| Compound | Symmetry | Functional | Remark | Result | lab value |
|---|---|---|---|---|---|
| Ni-diopside (CaNiSi2O6) | - | r2SCAN+U | - | largest atomic magnetic moment 1.73 Bohr magnetons; Js 0.00 T; energy gain of the FM state over the most stable alternative spin configuration -2 meV per magnetic atom | - |
| chromium pentafluoride | Pbcm, orthorhombic | r2SCAN+U+rVV10 | - | largest atomic magnetic moment 0.84 Bohr magnetons; Js 0.00 T; energy gain of the FM state over the most stable alternative spin configuration -3 meV per magnetic atom | - |
| Rh2FeSn | I4/mmm | r²SCAN | - | largest atomic magnetic moment 3.38 Bohr magnetons; Js 0.81 T; magnitude of the spin polarisation of the Fermi-level density of states 8 %; energy gain of the FM state over the most stable alternative spin configuration 126.8 meV per magnetic atom | saturation moment per atom 0.925 μB |
| Fe2Co13 | P-1, triclinic | r²SCAN | - | largest atomic magnetic moment 2.91 Bohr magnetons; Js 2.08 T; magnitude of the spin polarisation of the Fermi-level density of states 61 %; energy gain of the FM state over the most stable alternative spin configuration 81 meV per magnetic atom | - |
| Nb3Ni3C | Fd-3m | r²SCAN | - | largest atomic magnetic moment 0.41 Bohr magnetons; Js 0.16 T; magnitude of the spin polarisation of the Fermi-level density of states 16 %; energy gain of the FM state over the most stable alternative spin configuration 10 meV per magnetic atom | - |
| Ca3CoNb2O9 | P2_1/c, monoclinic | r2SCAN+U | - | largest atomic magnetic moment 2.62 Bohr magnetons; Js 0.00 T; energy gain of the FM state over the most stable alternative spin configuration -1 meV per magnetic atom | - |
| HfMn | Pm-3m, cubic | r²SCAN | - | largest atomic magnetic moment 3.29 Bohr magnetons; Js 0.78 T; magnitude of the spin polarisation of the Fermi-level density of states 59 %; energy gain of the FM state over the most stable alternative spin configuration 4 meV per magnetic atom | - |
| Mn3GeC | Pm-3m, cubic | r²SCAN | - | largest atomic magnetic moment 3.00 Bohr magnetons; Js 0.00 T; magnitude of the spin polarisation of the Fermi-level density of states 0.00 %; energy gain of the FM state over the most stable alternative spin configuration -57 meV per magnetic atom | - |
| clinopyroxene CaMnSi2O6 | - | r2SCAN+U | - | largest atomic magnetic moment 4.22 Bohr magnetons; Js 0.00 T; energy gain of the FM state over the most stable alternative spin configuration -9 meV per magnetic atom | - |
| Cs3CoF5 | I4/mcm, tetragonal | HSE | - | largest atomic magnetic moment 2.52 Bohr magnetons; Js 0.17 T; energy gain of the FM state over the most stable alternative spin configuration 0.0 meV per magnetic atom | - |
| Mn3Si2Se6 | P-31c, trigonal | r²SCAN | - | largest atomic magnetic moment 4.44 Bohr magnetons; Js 0.24 T; energy gain of the FM state over the most stable alternative spin configuration -50 meV per magnetic atom | - |
| FeO | C2/c | HSE | - | largest atomic magnetic moment 3.39 Bohr magnetons; Js 0.00 T; energy gain of the FM state over the most stable alternative spin configuration -54 meV per magnetic atom | FeO (Fm-3m): ordered moment 4.03 μB (for Fe, for the composition Fe₀.₉₉O, at 8 K, by neutron diffraction, on a powder) |
| perovskite gadolinium nickelate | Pnma, orthorhombic | r²SCAN | the magnetic order is undecided | largest atomic magnetic moment 6.86 Bohr magnetons; Js 1.74 T; magnitude of the spin polarisation of the Fermi-level density of states 100 %; energy gain of the FM state over the most stable alternative spin configuration 1 meV per magnetic atom | saturation moment per atom 1.5 μB (powder, in a saturating field, 2 K, magnetization to 14 T) |
| LiNiMnO4 | Imma | r2SCAN+U | - | largest atomic magnetic moment 2.64 Bohr magnetons; Js 0.70 T; energy gain of the FM state over the most stable alternative spin configuration 4.5 meV per magnetic atom | - |
| A15 V3Ge | Pm-3n, cubic | r²SCAN | the magnetic order is undecided | largest atomic magnetic moment 0.12 Bohr magnetons; Js 0.11 T; magnitude of the spin polarisation of the Fermi-level density of states 33 %; energy gain of the FM state over the most stable alternative spin configuration 1 meV per magnetic atom | - |
| Sr2CuFeSn2O6 | Pnc2 | r2SCAN+U | - | largest atomic magnetic moment 3.87 Bohr magnetons; Js 0.00 T; energy gain of the FM state over the most stable alternative spin configuration -217 meV per magnetic atom | - |
| CsYMnSe3 | Cmcm, orthorhombic | r²SCAN | - | largest atomic magnetic moment 4.15 Bohr magnetons; Js 0.00 T; energy gain of the FM state over the most stable alternative spin configuration -63 meV per magnetic atom | - |
| Cr3GaN | P-4m2, tetragonal | r²SCAN | - | largest atomic magnetic moment 2.43 Bohr magnetons; Js 0.00 T; magnitude of the spin polarisation of the Fermi-level density of states 0.00 %; energy gain of the FM state over the most stable alternative spin configuration -236 meV per magnetic atom | - |
| Gd3NCl6 | P-1, triclinic | r2SCAN+rVV10 | the magnetic order is undecided | largest atomic magnetic moment 6.85 Bohr magnetons; Js 0.00 T; energy gain of the FM state over the most stable alternative spin configuration -2 meV per magnetic atom | - |
| Ca3V10O25 | P1 | r2SCAN+U | the magnetic order is undecided | largest atomic magnetic moment 0.69 Bohr magnetons; Js 0.15 T; energy gain of the FM state over the most stable alternative spin configuration 0.0 meV per magnetic atom | - |
| roaldite (tetrairon nitride) | - | r²SCAN | - | largest atomic magnetic moment 3.12 Bohr magnetons; Js 2.33 T; magnitude of the spin polarisation of the Fermi-level density of states 60 %; energy gain of the FM state over the most stable alternative spin configuration 272 meV per magnetic atom | ordered moment 2.98 μB (E2_1 cubic, for Fe, 1a site), saturation magnetisation 1.74 T (298 K) |
| 1T-chromium diselenide | - | r2SCAN+rVV10 | - | largest atomic magnetic moment 2.65 Bohr magnetons; Js 0.44 T; magnitude of the spin polarisation of the Fermi-level density of states 53 %; energy gain of the FM state over the most stable alternative spin configuration 10 meV per magnetic atom | - |
| Gd5Pb3 | P63/mcm | r²SCAN | - | largest atomic magnetic moment 7.41 Bohr magnetons; Js 1.81 T; magnitude of the spin polarisation of the Fermi-level density of states 80 %; energy gain of the FM state over the most stable alternative spin configuration 33 meV per magnetic atom | - |
| ZnMnFe4O8 | F-43m, cubic | r2SCAN+U | - | largest atomic magnetic moment 4.00 Bohr magnetons; Js 1.14 T; energy gain of the FM state over the most stable alternative spin configuration -113 meV per magnetic atom | Mn0.5Zn0.5Fe2O4 (alloy, Fd-3m): saturation magnetisation 0.25 T (ceramic) |